Q: What does HSE06+D3 give for CuMg2 [Fddd, #70]?
A: The a-axis lattice constant is 5.152 Å, the lattice parameter b is 8.840 Å and the unit-cell edge length c is 17.860 Å.
When CuMg2 (Fddd) is measured, a = 5.29, c = 18.33 Å (on the paper's own axes).

Task: estimate the optB86b-vdW result for HoRh [Pm-3m] (remark: 4f moments left out).
Answer: magnetic moment 0.00 Bohr magnetons per atom

Task: estimate the optB86b-vdW result for vanadium hemicarbide [Pbcn, #60].
Answer: a-axis lattice constant 4.519 Å, lattice parameter b 5.717 Å and unit-cell edge length c 5.006 Å
Experimentally, it has a = 4.57, b = 5.742, c = 5.026 Å (diffraction, on the paper's own axes).

Q: What does r2SCAN meta-GGA give for hexagonal copper monoselenide?
A: The formation enthalpy is -0.18 eV/atom.
Experimentally, it has a formation enthalpy of -41 kJ/mol (298 K, thermochemical tables).